Calculated properties

Q: What does LAK give for ferroelectric LiNbO3 (R3c) (at 16 GPa)?
A: The volume is 9.9 Å³ per atom.
In experiments on LiNbO3 (R3c) at ambient pressure, the volume is 10.62 Å³/atom (293 K, diffraction).

Task: estimate the DFT-PBEsol result for B2 W0.5Mo0.5.
Answer: volume 15.5 Å³ per atom

Q: What does DFT-PBE give for cubic ordered K0.5Na0.5 (Pm-3m, #221)?
A: The volume is 53.9 Å³ per atom.

Q: What does MACE-MPA-0 (machine-learned potential) give for CdTe (+3.6% biaxial strain parallel to (001))?
A: The volume is 37.4 Å³ per atom.
As measured, unstrained CdTe (F-43m) has a volume of 34.01 Å³/atom (diffraction).